Calculated properties

MgCa2F6 (#162), [0001] axis strained uniaxially by +3% | r2SCAN | mean transverse strain: -0.860 %
ScMo5 (#12), at a pressure of 6 GPa | r2SCAN+D3(BJ) | calculated band gap: 0.00 eV
MoTe2 (#186) | HSE06 (remark: doubtful: it includes the strain energy of another functional's geometry) | formation energy: -0.33 eV per atom [experiment: MoTe2 (P21/m): formation enthalpy = -84 kJ/mol (powder, 298.15 K, quoted from O'Hare and Hope)]
Zr3N2 (#166) | PBEsol | density of states within about 0.2 eV of the Fermi level: 0.557 states/eV per atom
delafossite PtCoO2 | HSE06 | density of states within about 0.2 eV of the Fermi level: 0.055 states/eV per atom
Ga7P2Bi2Sb3 (#160) | PBEsol | formation energy: -0.07 eV per atom
h-BN, [1-100] axis strained uniaxially by -1.5% | rVV10 | volume: 9.0 Å³ per atom [experiment: unstrained BN (P63/mmc): volume = 9.04 Å³/atom (diffraction)]
Sr2MnO3 (#12) | HSE06 | net magnetic moment: 0.57 μB per atom
ordered In0.4Al0.6P (#166) | MACE-MPA-0 (machine-learned potential) | lowest optical phonon at the zone centre (negative if imaginary): 59.24 cm⁻¹
CsScS2O8 (#164), in the RbScS2O8 lattice | PBEsol | calculated smallest direct gap: 4.253 eV
Rb2MgSiTe4 (#121) | PBEsol (remark: doubtful) | hole mass (harmonic mean over directions): 0.726 m_e
LiCu3TiS4 (#215) | PET-MAD-S 1.6 (machine-learned potential) (remark: without LO-TO splitting) | highest zone-center phonon frequency: 442 cm⁻¹
Hf2Ti2O (#164), in the Hf2Zr2O lattice | r2SCAN | density of states within about 0.2 eV of the Fermi level: 0.867 states/eV per atom
AgAl3As2Te2 (#115), (100) plane strained biaxially by +1.6%, remaining dimensions unchanged | PBEsol (remark: without LO-TO splitting) | highest zone-center phonon frequency: 359 cm⁻¹
CdHgZn3S5 (#44) | Stillinger-Weber (force field) (remark: without LO-TO splitting) | highest zone-center phonon frequency: 456 cm⁻¹
KGaSn (P63/mmc) | HSE06 | mean electron effective mass: 0.03 electron masses
Zn3S2Se (Imm2) | PET-MAD-S 1.6 (machine-learned potential) | lowest optical phonon at the zone centre (negative if imaginary): 79.13 cm⁻¹ | mean lattice thermal conductivity at 300 K: 21.02 W/(m K) | mean lattice thermal conductivity at 300 K with a single isotope of each element: 22.36 W/(m K)
Zn3Al (#2) | vdW-DF-cx (remark: doubtful: it relaxed to a cell whose proportions differ from the given one's by over 8%) | volume: 14.7 Å³ per atom
ordered In0.2Al0.8N (#160) | PBEsol | bulk modulus: 183 GPa
GePtO4 (P2/m) | PBEsol | formation energy: -1.13 eV per atom
NaZr2SbTe2 (R-3m) | PBEsol | density of states within about 0.2 eV of the Fermi level: 0.361 states/eV per atom | shear modulus (Hill average): 24.14 GPa | Young's modulus (Hill average): 62.37 GPa | elastic constant C11: 82.88 GPa | elastic constant C12: 36.82 GPa | elastic constant C13: 35.72 GPa
MnCoPtAl (#216) | HSE06 | elastic constant C44: 113.2 GPa | largest spin moment on one atom: 3.972 μB | Poisson's ratio (Hill average): 0.276 | longitudinal speed of sound in a polycrystal: 5.026 km/s | transverse speed of sound in a polycrystal: 2.795 km/s | elastic Debye temperature: 388.0 K
TiRu2Al3 (Pm) | r2SCAN+SOC | volume: 14.7 Å³ per atom
Hf2TaSe3Te3 (#156), (0001) in-plane biaxial strain of -4.5% | LDA (remark: doubtful) | density of states within about 0.2 eV of the Fermi level: 0.481 states/eV per atom
SrMg5P4 (#164) | r2SCAN (remark: without LO-TO splitting) | highest zone-center phonon frequency: 359 cm⁻¹
ordered K0.75Rb0.25F2 (#71) | r2SCAN | highest zone-centre vibration of the computed cell: 427.7 cm⁻¹
SrCdSi (#194), in the SrZnSi lattice | SCAN | calculated band gap: 0.00 eV
Au3InSnBi (#146) | PET-OMAD-S (machine-learned potential) | lowest optical phonon at the zone centre (negative if imaginary): 31.99 cm⁻¹
Ca2In (#139) | PBEsol (remark: doubtful) | resistivity from phonons at 300 K (in the basal plane): 27.68 μΩ cm | electron-phonon coupling constant λ: 0.395
RbKBr2F2 (#63) | r2SCAN | highest zone-centre vibration of the computed cell: 294.3 cm⁻¹ | energy of mixing from KBrF and RbBrF in the I4/mmm structure: 5.183 meV/atom
Sc3N2 (#164), (0001) plane strained biaxially by +1.5%, remaining dimensions unchanged | PBEsol (remark: without LO-TO splitting) | highest zone-center phonon frequency: 523 cm⁻¹
WHfSi2 (#44) | rMS-RPBEl | density of states within about 0.2 eV of the Fermi level: 0.327 states/eV per atom | mean Fermi velocity: 5.674 10⁵ m/s